Experimentally, AlTaO4 (C2/m) has a volume of 11.73 Å³/atom (diffraction). Within r²SCAN, aluminum tantalate (C2/m) is found to have a volume of 12 Å³ per atom. Within r²SCAN, Y2GeAs (Cmcm) is found to have a net moment of 0.0 μB per atom. Within r²SCAN, Co4Zn3 (I4/mmm) is found to have a calculated band gap of 0.0 eV. Within HSE06, spiroffite-type Co2Te3O8 is found to have a volume of 15 Å³ per atom. rubidium hexabromotellurate (I4/m) was studied in diffusion Monte Carlo on cohesion (with LDA's fixed nodes, against r²SCAN), where its correction by diffusion Monte Carlo to the cohesive energy equals -0.02 eV per atom. Within r²SCAN+U, YCu2O4 (C2/c) is found to have a bulk modulus of 173 GPa. Within r²SCAN, SrH(OH) (P2_1/m) is found to have a bulk modulus of 34 GPa. an osmium digermanide(110) slab (C2/m) was studied in r²SCAN, where its work function equals 4.8 eV. Cu2TeS (P-4m2) was studied in the RPA on the bulk modulus (on r²SCAN's orbitals), where its bulk modulus by the RPA equals 72.3 GPa. Within r²SCAN, a rhombohedral lanthanum ferrite(11-20) slab (R-3c) is found to have a surface energy of 1.1 J/m². Within r²SCAN, the (101) surface of TiV5 (C2/m) is found to have a surface energy of 2.2 J/m². Fe4Al3Ge (Pmmm) was studied in r²SCAN, where its shear modulus equals 73 GPa and its Young's modulus equals 185 GPa. Within r²SCAN+D3, from the elastic constants, Zn5Se4S (R3m) is found to have a longitudinal sound speed of a polycrystal of 4.65 km/s, a shear sound speed of a polycrystal of 2.46 km/s and a Debye temperature from the elastic constants of 290 K. Rb3ScF6 (Fm-3m) was studied in diffusion Monte Carlo on cohesion (with LDA's fixed nodes, against r²SCAN), where its correction by diffusion Monte Carlo to the cohesive energy equals 0.04 eV per atom. Within r²SCAN, MnGaAl (P4/nmm) is found to have a shear modulus of 53 GPa and a Young's modulus of 137 GPa. When PdP2 (C2/c) is measured, the band gap is 0.65 eV. palladium diphosphide (C2/c) was studied in r²SCAN, where its calculated band gap equals 0.6 eV. Within r²SCAN+rVV10, Li2AcIn (Fm-3m) is found to have a bulk modulus of 38 GPa. Within r²SCAN, Ti3GeO8 (Cmmm) is found to have a net moment of 0.0 μB per atom. Ta2VRu (Fm-3m) was studied in r²SCAN, where its density equals 13.69 g/cm³, its energy above competing phases equals 33 meV/atom, its cohesive energy equals 7.00 eV/atom and its states at Fermi level equals 0.47 per eV per atom. Within HSE06 fit to orders, Cr2SiO4 (Fddd) (transition: Néel) is found to have a mean-field Néel temperature by the fit to orders in HSE06 of 753 K, a Curie-Weiss temperature by the fit to orders in HSE06 of -787 K, a magnon bandwidth by the fit to orders in HSE06 of 50 meV and a magnon speed by the fit to orders in HSE06 of 17.5 km/s. Within r²SCAN, the (10-1) surface of La2B4O9 (P-1) is found to have a surface energy of 0.8 J/m². When Li3OBr (Pm-3m) is measured, the volume is 13.35 Å³/atom (diffraction). antiperovskite Li3OBr (Pm-3m) was studied in r²SCAN, where its volume equals 12 Å³ per atom. HfBi (Cmcm) was studied in the RPA on formation and cohesion (on r²SCAN's orbitals), where its cohesive energy by the RPA equals 4.71 eV per atom and its formation energy by the RPA equals -0.27 eV per atom. Th5Ni6 (Cmmm) was studied in r²SCAN, where its volume equals 21 Å³ per atom.